{"formula": "MnC₂N₂S₂", "sg": "C2/m", "case": "parallel magnetic moments", "xc": "DFT-LDA", "largest atomic spin magnetic moment [μ_B]": 4.186, "expt.": "MnC2N2S2 (C2/m): ordered moment = 4.02 μB (for Mn, 1.5 K, neutron powder diffraction)"}
{"formula": "PuNTe", "sg": "P4/nmm", "case": "+1% (001) biaxial strain", "xc": "HSE12", "largest atomic spin magnetic moment [μ_B]": 3.669}
{"formula": "Tl3ErV2O8", "sg": "P-3m1", "xc": "r2SCAN+SOC", "largest atomic spin magnetic moment [μ_B]": 2.862, "magnitude of the largest atomic orbital magnetic moment [μ_B]": 0.961}
{"formula": "Mg₄MnCd₃S₄Te₄", "sg": "Cm", "case": "ε_[010] = +3%, uniaxial", "xc": "TASK", "largest atomic spin magnetic moment [μ_B]": 4.552}
{"formula": "MoVTe₄", "sg": "P-3m1", "case": "-2% (0001) biaxial strain", "xc": "SCAN+rVV10", "largest atomic spin magnetic moment [μ_B]": 1.223}
{"formula": "NaTbS₂", "sg": "R-3m", "xc": "PBEsol+SOC", "largest atomic spin magnetic moment [μ_B]": 5.712, "magnitude of the largest atomic orbital magnetic moment [μ_B]": 1.304}
{"formula": "RbVOI₄", "sg": "C2/m", "xc": "HSE06+D3(BJ)", "largest atomic spin magnetic moment [μ_B]": 1.392}
{"formula": "MnHgCl₂", "sg": "C2/m", "xc": "DFT (PBEsol)", "largest atomic spin magnetic moment [μ_B]": 4.269}
{"formula": "RbMnVF₆", "sg": "P312", "xc": "HSE06 hybrid DFT", "largest atomic spin magnetic moment [μ_B]": 4.642}
{"formula": "Zn₃TlFeO₆", "sg": "R3m", "xc": "r2SCAN meta-GGA", "largest atomic spin magnetic moment [μ_B]": 4.117}
{"formula": "oxygen (O)", "sg": "P4₁2₁2", "case": "at 6 GPa", "xc": "HSE06+D3(BJ)", "largest atomic spin magnetic moment [μ_B]": 0.839}
{"formula": "Eu₂MgH₆", "sg": "P-3m1", "xc": "PBEsol+U+SOC", "largest atomic spin magnetic moment [μ_B]": 6.695, "magnitude of the largest atomic orbital magnetic moment [μ_B]": 0.029}